Task: estimate the DFT-r2SCAN result for Sc2CoIn [P4/mmm, No. 123].
Answer: volume 19.2 Å³ per atom

Task: estimate the DFT-r2SCAN result for SrAsH [P21/m].
Answer: volume 22.4 Å³ per atom

Task: estimate the DFT-r2SCAN result for Co4Cu3 [R-3m, No. 166].
Answer: volume 11.0 Å³ per atom

Task: estimate the DFT-r2SCAN result for Zr4C2PSe [P-6m2, No. 187].
Answer: volume 16.2 Å³ per atom

Task: estimate the MACE-MPA-0 (machine-learned potential) result for Sc3BiSbTe [C2, No. 5].
Answer: volume 26.2 Å³ per atom

Q: What does MACE-MPA-0 (machine-learned potential) give for La3YLu4O12 [Pm, No. 6]?
A: The volume is 14.4 Å³ per atom.

Q: What does MACE-MPA-0+D3(BJ) (machine-learned potential) give for ZnPI [P21/m]?
A: The volume is 26.5 Å³ per atom.

Task: estimate the DFT-r2SCAN result for SrMg2SbBi [Cm].
Answer: volume 31.2 Å³ per atom

Task: estimate the DFT-r2SCAN result for CdHg3STe3 [Pmm2].
Answer: volume 32.8 Å³ per atom

Q: What does DFT-r2SCAN give for Ti3Co2Li3 [P-62m, No. 189]?
A: The volume is 14.6 Å³ per atom.

Task: estimate the r2SCAN-L result for NbWMo2Si2Ge6 [Imm2, No. 44].
Answer: volume 15.1 Å³ per atom

Q: What does DFT-r2SCAN give for Pd3PtGe2 [C2/c, No. 15]?
A: The volume is 15.7 Å³ per atom.

Task: estimate the PET-OMat-S (machine-learned potential) result for Ti2Co3NiGe4 [C222, No. 21].
Answer: volume 14.1 Å³ per atom

Q: What does DFT-r2SCAN give for Sc2Pd2Pt2Zn3 [Cm, No. 8]?
A: The volume is 15.6 Å³ per atom.

Q: What does DFT-HSE06 give for monoclinic Ga2S3 [Cc, No. 9]?
A: The volume is 22.1 Å³ per atom.
Measurements on Ga2S3 (Cc) find a volume of 21.34 Å³/atom (294 K, diffraction).

Task: estimate the DFT-r2SCAN result for NaCl-type CeN.
Answer: volume 16.0 Å³ per atom
Experimentally, it has a volume of 15.73 Å³/atom (diffraction).